Computed values

SrPbF6 (#148) by G0W0+BSE → binding energy of the lowest zero-momentum exciton 2.029 eV, E_X (lowest bright state) 5.017 eV, BSE refractive index at 589 nm 1.597
Mg4STe3 (#8), biaxially strained by +2% in the (001) plane by LDA → energy difference ΔE with respect to the unstrained lattice 3.473 meV per atom, half-trace of the in-plane stress tensor (compression negative) 0.919 GPa
CuBSSe (#24) by r2SCAN → low-frequency dielectric constant 9.6
BaGe2Sn3 (#191) by r2SCAN → mean atomic volume 28.4 Å³/atom
wolframite-type NiMoO4 (P2/c), -2.4% uniaxial strain along [100] by r2SCAN (remark: not the ground state) → largest single-site spin moment (m_max) 1.642 Bohr magnetons, energy difference ΔE with respect to the unstrained lattice 3.107 meV per atom, uniaxial normal stress (compression negative) -3.929 GPa; vs expt.: unstrained NiMoO4 (C2/m): ordered moment = 1.45 μB (for Ni, 1.5 K, neutron powder diffraction)
Sn3Pb3Si2 (#156), biaxially strained by -0.5% in the (0001) plane by PBEsol (remark: without LO-TO splitting) → highest Γ-point phonon frequency 402 cm^-1
Si2Ge3 (C2/m) by GFN1-xTB (tight binding) → mean atomic volume 23.4 Å³/atom
Ti3TaAl4 (#12) by HSE06 → calculated bandgap energy 0.00 eV